DFT-r2SCAN gives Tm₅Ir₄Ge₁₀ in P4/mbm, #127 (remark: 4f moments left out) a net magnetic moment μ of 0.00 Bohr magnetons per atom. DFT-HSE06 predicts that NdCuS2 in P21/c (remark: 4f levels left out) has a calculated energy gap of 2.15 eV. DFT-HSE06 predicts that GaAlO₃ in Pna2₁, #33 has a calculated minimum direct band gap of 5.48 eV, a calculated band-gap energy (incl. SOC) of 5.48 eV, a crystallographic density D_x of 5.01 g/cc and a ΔE vs. competing phases of 30 meV atom⁻¹. Experimentally, GaAlO3 (alloy, R-3c) has a band gap of 6.45 eV (film, XPS energy-loss onset). DFT-HSE06 gives Gd₃In₅O₁₂ in Ia3̄d, #230 a calculated minimum direct band gap of 3.40 eV. r2SCAN+rVV10 gives InZr3N2 in P63/mmc a bulk modulus B of 173 GPa. DFT-r2SCAN gives ZrNiSb in Pnma, #62 a crystallographic density D_x of 8.45 g/cc, a ΔE vs. competing phases of 42 meV atom⁻¹, a cohesive energy E_c of 4.98 eV per atom and an electronic density of states at the Fermi level N(E_F) of 0.48 per eV per atom. DFT-r2SCAN predicts that Gd₃BiO₃ in C2/m, #12 has a crystallographic density D_x of 8.81 g/cc, a ΔE vs. competing phases of 8 meV atom⁻¹ and a cohesive energy E_c of 6.23 eV per atom. DFT-HSE06 predicts that PbTi₂SnO₆ in Amm2, #38 has a calculated minimum direct band gap of 2.48 eV and a calculated band-gap energy (incl. SOC) of 2.47 eV. r2SCAN+rVV10 predicts that Sc₅Hf₃N₈ in R3̄m, #166 has a bulk modulus B of 241 GPa. DFT-r2SCAN predicts that a Mg interstitial defect in orthorhombic zirconium(IV) nitride (remark: may include the filling of a band) has a Mg–host binding energy for a single guest atom of -1.97 eV and a voltage for inserting one magnesium atom of -0.98 V. r2SCAN+rVV10 predicts that a neutral missing Te atom in ordered Mg₀.₇₅Hg₀.₂₅Te in I4̄2m, #121 (Te-rich conditions) has a formation energy of 2.59 eV. DFT-r2SCAN gives a V₂SiO₅(010) slab in P1̄, #2 an E_vac − E_VBM of 4.84 eV. DFT-r2SCAN gives interstitial P in HfTiN2 in R-3m (remark: with one N atom pushed out of its site) a P–host binding energy for a single guest atom of -6.54 eV and a ΔV on adding one P atom of 21.4 Å³. r2SCAN+rVV10 gives cubic perovskite barium bismuthate a formation energy per atom of -2.04 eV per atom. HSE06+D3 gives germanium disulfide in P2₁/c, #14 a net magnetic moment μ of 0.00 Bohr magnetons per atom. DFT-r2SCAN gives a half-Heusler TiRhSn(210) slab a surface energy γ of 1.35 J/m2. DFT-r2SCAN gives BiScSe3 in P21/m an average volume per atom of 28.3 Å³/atom. DFT-r2SCAN gives Ca3LaIr in C2/m an average volume per atom of 34.7 Å³/atom. r2SCAN+rVV10 for the defects, against the other code's G0W0 band edges gives GeSiS4 in I-4 a p-type Fermi-level pinning energy relative to the G₀W₀ valence band maximum of 0.71 eV and a depth of the n-type pinning level below the G₀W₀ quasiparticle CBM of 0.32 eV. r2SCAN+rVV10 predicts that an YTiSbO₆(101̄1) slab in P312, #149 has a surface energy γ of 1.27 J/m2. DFT-r2SCAN predicts that Nb2Ru in P-3m1 has a crystallographic density D_x of 9.71 g/cc, a ΔE vs. competing phases of -8 meV atom⁻¹, a cohesive energy E_c of 6.66 eV per atom and an electronic density of states at the Fermi level N(E_F) of 0.42 per eV per atom. r2SCAN+U (on a learned potential's structures, which DFT didn't relax again where its forces were small, with any size correction from that potential's own relaxations) gives nickel orthosilicate in Fd3̄m, #227 (remark: here with no correction for the supercell's size) a copper interstitial migration energy along the most favorable pathway of 0.169 eV. DFT-HSE06 predicts that LaSb3S6 in P21/m has an average volume per atom of 26.7 Å³/atom. r2SCAN+U+rVV10 predicts that CrTi₂O₅ in P1̄, #2 has a net magnetic moment μ of 0.00 Bohr magnetons per atom.